DFT results

ReMo2TiS8 (space group Imm2), +0.5% uniaxial strain parallel to [100] / PBE+D3(BJ) / longest center-to-vertex distance in the Ti coordination polyhedron: 2.432 angstrom / average lateral strain: -0.092 %
ZrRu2CaO6 (space group R32) / DFT (LDA) / electronic density of states near the Fermi level (within about 0.2 eV): 0.746 states/eV per atom / maximum site-projected spin moment: 0.000 μB
BaSrTi2O6 (space group Fm-3m), at 20 GPa / DFT (r2SCAN) (remark: doubtful) / hole effective mass (harmonic mean over directions): 1.106 m_0
ordered W0.5Mo0.5Se3 (space group P4/mmm) / LAK (remark: doubtful) / electronic density of states near the Fermi level (within about 0.2 eV): 0.670 states/eV per atom
CsCl-type MnHg / DFT (r2SCAN) / electronic density of states near the Fermi level (within about 0.4 eV): 0.462 states/eV per atom / maximum site-projected spin moment: 4.176 μB [experimental value: ordered moment 3.7 μB (powder, for Mn, neutron diffraction)]
magnesium germanium nitride (space group P3m1) / DFT (LDA) / calculated bandgap: 0.20 eV [experimental value: MgGeN2 (Pna21): band gap 4.28 eV (film, optical transmittance)]
antiperovskite ZnCNi3 / DFT (PBE) / mass density: 7.833 g/cm^3 / average nearest-neighbor distance: 2.043 angstrom / lattice parameter a: 3.774 angstrom / Zn-site bond length averaged over the 12 nearest neighbours: 2.668 angstrom
cubic strontium stannate / DFT (r2SCAN) / cell volume per atom: 13.5 Å³ per atom [experimental value: SrSnO3 (Pnma): volume 13.13 Å³/atom (diffraction)]
Sb3InO4Se2 (space group Amm2), pressurized to 4 GPa / DFT (PBE) / cell volume per atom: 17.0 Å³ per atom
Pr3BePTe4 (space group P-43m) / DFT (PBEsol) / calculated bandgap: 0.00 eV
WNbO4 (space group I-4m2) / DFT (r2SCAN) / electronic density of states near the Fermi level (within about 0.2 eV): 0.235 states/eV per atom
Hf2TiVO8 (space group P2), +2.4% uniaxial strain along [010] / DFT (PBEsol) / calculated bandgap: 0.00 eV
AlInCu2O4 (space group P-3m1) / DFT (PBE) / calculated smallest direct gap: 1.213 eV
trichromium silicide (space group Pm-3n), (110) biaxial strain, ε = -1% / DFT (PBEsol) / calculated bandgap: 0.00 eV [experimental value: unstrained Cr3Si (A15, Pm-3n): band gap 0 eV (metallic, no gap)]
sodium niobate (space group R3m), (0001) biaxial strain, ε = +0.75% / DFT (r2SCAN) / cell volume per atom: 12.6 Å³ per atom [experimental value: unstrained NaNbO3 (Pbcm): volume 11.89 Å³/atom (diffraction)]
Cu2Ni (space group Fm-3m) / PET-OMat-S (machine-learned potential) / cell volume per atom: 13.6 Å³ per atom
ordered Mg0.25Zn0.75S (space group P3m1), (0001) biaxial strain, ε = +3% / DFT (PBE) (remark: doubtful; without LO-TO splitting) / ω_max(Γ): 346 1/cm
Zr2GaAgO6 (space group P4/mmm) / DFT (PBEsol) / electronic density of states near the Fermi level (within about 0.2 eV): 0.460 states/eV per atom
rhenium hexachloride (space group R-3), -3% uniaxial strain parallel to [0001] / r²SCAN+rVV10 / cell volume per atom: 23.2 Å³ per atom
orthorhombic tridymite (SiO2) (space group C2221) / SevenNet-0+D3(BJ) (machine-learned potential) / cell volume per atom: 14.6 Å³ per atom [experimental value: volume 15.08 Å³/atom (diffraction)]
ordered Ga0.75Al0.25As (space group Amm2), +6.75% shear, axes [100] and [010] / GFN1-xTB (tight binding) (remark: without LO-TO splitting) / ω_max(Γ): 316 1/cm
ordered TiSi0.5Ge0.5 (space group C2/m), (001) biaxial strain, ε = -2.4% / DFT (PBEsol) / longest center-to-vertex distance in the Si coordination polyhedron: 3.125 angstrom / strain perpendicular to the (001) plane: 3.273 %
L12 Au3Fe / WC (remark: not the ground state) / total magnetic moment per atom: 0.78 μB per atom [experimental value: Au3Fe (alloy, Fm-3m): saturation moment per atom 0.725 μB]
Pb2LuAsSe6 (space group P4/mmm) / DFT (r2SCAN) / electronic density of states near the Fermi level (within about 0.2 eV): 0.677 states/eV per atom
B-niobium pentoxide (space group C2/c) / mBJ / effective mass of electrons: 1.35 m_0 [experimental value: Nb2O5 (α): electron mass 4 m_e (oxygen-deficient, n-type, Seebeck effect)]
AlGaO3 (space group Pm-3m), constrained to the InAlO3 lattice / DFT (r2SCAN) / Voigt-Reuss-Hill Poisson ratio ν_VRH: 0.321 / polycrystalline longitudinal sound velocity: 7.242 km s⁻¹ / vt (polycrystal): 3.715 km s⁻¹ / θD from the mean sound velocity: 577.8 K
WSiC2 (space group P3m1) / DFT (r2SCAN) / electronic density of states near the Fermi level (within about 0.2 eV): 0.336 states/eV per atom
ErAl2 (space group Fd-3m) / MACE-MPA-0 (machine-learned potential) / bulk modulus K: 78 GPa
1T-platinum diselenide, +3% biaxial (0001) strain at constant perpendicular cell length / PBE+D3(BJ) / wavenumber of the lowest-lying optical phonon at the Brillouin zone centre (negative if imaginary): 150.0 1/cm
HgZnSSe (space group R3m), +3% biaxial strain in the (0001) plane / DFT (PBEsol) / energy relative to the unstrained structure: 11.62 meV per atom / average in-plane stress (tensile positive): 2.613 GPa
Sc2InN3 (space group I4/mmm), -1.5% biaxial strain in the (001) plane, other dimensions held / PET-MAD-S 1.6 (machine-learned potential) / wavenumber of the lowest-lying optical phonon at the Brillouin zone centre (negative if imaginary): 149.6 1/cm
matlockite (PbFCl) (space group P4/nmm), -4.5% uniaxial strain along [001], other dimensions held / DFT (PBE) / energy relative to the unstrained structure: 8.724 meV per atom / uniaxial stress σ (positive in tension): -3.235 GPa